Calculated properties

| Crystal | Space group | Case | Functional | Remark | Result | measured |
|---|---|---|---|---|---|---|
| Y-123 (YBa$_2$Cu$_3$O$_7$) | - | +1% (001) biaxial strain, out-of-plane dimension fixed | r2SCAN+D3(BJ) | - | theoretical band gap 0.0 eV | - |
| spinel Y2CdS4 | Fd-3m | - | DFT-LDA | - | theoretical smallest direct gap 0.777 eV | - |
| CuAu-ordered Ga$_2$AsSb | - | ε$_{biax}$ = +1.2% in the (001) plane | MACE-MPA-0 (machine-learned potential) | - | energy relative to the unstrained cell 1.623 meV/atom; mean in-plane stress, positive in tension 0.800 GPa | - |
| hexagonal WSSe | P$\bar{6}$m2 | - | PBE+D3(BJ) | - | volume 19 Å³ per atom | - |
| hexagonal Al$_2$B$_2$N$_3$As | P$\bar{6}$m2 | - | MACE-MPA-0 (machine-learned potential) | doubtful: it includes the strain energy of another functional's geometry | formation energy -0.1 eV per atom | - |
| Al3PAsSb | Cm | +4.5% biaxial strain in the (001) plane | DFT (PBEsol) | - | volume 25 Å³ per atom | - |
| rhombohedral CaZnO$_2$ | R3m | - | rigid-ion Morse (force field) | - | volume 15 Å³ per atom | - |
| trigonal GaAlSb$_2$ | P3m1 | uniaxial strain ∥ [1$\bar{1}$00]: +1.5% | HSE06@PBE | - | theoretical band gap 0.7 eV | - |
| B20 CoSi | P213 | +0.5% biaxial strain in the (001) plane | PBEsol0 | - | theoretical smallest direct gap 0.799 eV | - |
| monoclinic MgZnSe$_2$ | Cm | uniaxial strain ∥ [001]: -2.4% | PET-OMat-S (machine-learned potential) | - | energy relative to the unstrained cell 2.542 meV/atom; uniaxial stress, positive in tension -1.310 GPa | - |
| rhombohedral LaYGa$_2$O$_6$ | R32 | - | DFT (PBE) | - | theoretical band gap 3.5 eV | - |
| I-AuBr | I41/amd | -1.5% biaxial strain in the (001) plane | optB88-vdW | - | volume 28 Å³ per atom | unstrained AuBr (I41/amd): volume 27.85 Å³/atom (diffraction) |
| CoNi3Cu2Sn2 | Pm | - | MACE-MPA-0 (machine-learned potential) | - | shear modulus (Hill average) 50.88 GPa; Young's modulus (Hill average) 136.8 GPa; Poisson's ratio (Hill average) 0.344; longitudinal speed of sound in a polycrystal 4.777 km/s; transverse speed of sound in a polycrystal 2.331 km/s; elastic Debye temperature 329.1 K | - |
| AuBiSe4 | P2/m | - | DFT (PBEsol) | - | density 7.928 g/cm³; mean distance to the nearest neighbour 2.555 Å; lattice constant a 5.408 Å; lattice constant b 3.923 Å; lattice constant c 7.129 Å; β of the conventional cell 91.50 ° | - |
| trigonal In$_3$GaTe$_2$Se$_2$ | P3m1 | ε$_{biax}$ = -1.2% in the (0001) plane | r2SCAN+rVV10 | - | volume 31 Å³ per atom | - |
| CrTeO6 | P4mm | - | PET-MAD-S 1.6 (machine-learned potential) | - | volume 13 Å³ per atom | - |
| Nb2W2Se5Te3 | P3m1 | +0.5% biaxial strain in the (0001) plane | DFT (PBEsol) | - | theoretical band gap 0.0 eV | - |
| monoclinic GaIn$_3$PSb$_2$As | Pm | - | r2SCAN meta-GGA | - | volume 29 Å³ per atom | - |
| HfSnSSe3 | - | sheet, -1.5% biaxial strain in its plane | r2SCAN meta-GGA | - | ionization potential 6.2 eV | - |
| Sr2HfPbO6 | P4/mmm | - | DFT (PBE) | - | mean electron effective mass 0.28 electron masses | - |
| KO3Cl phase II | R3m | - | HSE06 hybrid DFT | - | theoretical band gap 6.9 eV | KO3Cl (P21/m): band gap 8.0 eV (reflection and photoemission yield spectra) |
| orthorhombic MgZnCu | Imma | uniaxial strain ∥ [100]: +2.4% | PBE+D3(BJ) | - | density of states within about 0.2 eV of the Fermi level 0.235 states/eV per atom; uniaxial stress, positive in tension 3.551 GPa | - |
| rhombohedral In$_2$TeS | R$\bar{3}$m | - | MACE-MPA-0 (machine-learned potential) | - | volume 27 Å³ per atom | - |
| triclinic KV$_4$Mn$_3$O$_{12}$ | P1 | - | PBE+U | - | formation energy -2.3 eV per atom | - |